* Li2InFeO4 (I-4m2, no. 119): DFT-LDA density of states within about 0.2 eV of the Fermi level 0.561 states/eV per atom, spin polarisation near the Fermi level -74.80 %, largest spin moment on one atom 2.394 μB
* Mn2Ge2Se3Te (Pm, no. 6), -1.6% axial strain in the [100] direction: rev-vdW-DF2 lattice constant a 3.924 Å, lattice constant b 3.975 Å, lattice constant c 11.29 Å, density 5.844 g/cm³, mean distance to the nearest neighbour 2.681 Å, shortest distance from Se to its first shell of neighbours 2.629 Å
* Tl4CuCrF8 (P4/mmm, no. 123): DFT (r2SCAN) net magnetic moment 0.27 μB/atom
* Cr2Nb2C3 (I4/mmm): DFT (PBEsol) net magnetic moment 0.15 μB/atom
* wurtzite InP: WC (remark: doubtful: it includes the strain energy of another functional's geometry) energy relative to the R-3m structure -95.53 meV/atom
* Sn2GeSi5 (Pm, no. 6), +3% biaxial strain parallel to (100): DFT (PBEsol) volume 25.1 Å³/atom
* HfZr3S2Se6 (Pm, no. 6): SevenNet-0+D3(BJ) (machine-learned potential) shear modulus (Hill average) 18.94 GPa, Young's modulus (Hill average) 47.80 GPa
* L11 PtCu (R-3m): CHGNet 0.3.0 (machine-learned potential) volume 14.0 Å³/atom
* Ge3C (P-4m2, no. 115): DFT (PBEsol) (remark: without LO-TO splitting) highest zone-center phonon frequency 581 cm-1
* ZnB2CSi (Pmn21), at 4.5 GPa: DFT (PBEsol) lattice constant a 2.845 Å, lattice constant b 10.32 Å, lattice constant c 3.873 Å, density 3.711 g/cm³, mean distance to the nearest neighbour 1.834 Å, shortest distance from B to its first shell of neighbours 1.585 Å
* dhcp Co: MACE-MPA-0 (machine-learned potential) (remark: without LO-TO splitting) highest zone-center phonon frequency 240 cm-1
* Zr2CN (Pm, no. 6): DFT (r2SCAN) lattice constant a 5.514 Å, lattice constant b 3.246 Å, lattice constant c 11.24 Å, density 6.881 g/cm³, mean distance to the nearest neighbour 2.312 Å, β of the conventional cell 90.05 °
* B5AlSb6 (P3m1, no. 156): DFT (PBE) formation energy 0.38 eV/atom
* MnVAsP (P3m1): SevenNet-l3i5 (machine-learned potential) elastic constant C44 108.0 GPa, Poisson's ratio (Hill average) 0.346, longitudinal speed of sound in a polycrystal 6.078 km/s, transverse speed of sound in a polycrystal 2.946 km/s, elastic Debye temperature 405.8 K
* trigonal Se: PBE+D3(BJ) (remark: doubtful: it relaxed to a cell whose proportions differ from the given one's by over 8%) theoretical smallest direct gap 0.509 eV; vs expt.: smallest direct gap = 1.95 eV (at an unstated temperature)
* Sn2GaNbO6 (P4/mmm, no. 123): SevenNet-l3i5 (machine-learned potential) volume 12.9 Å³/atom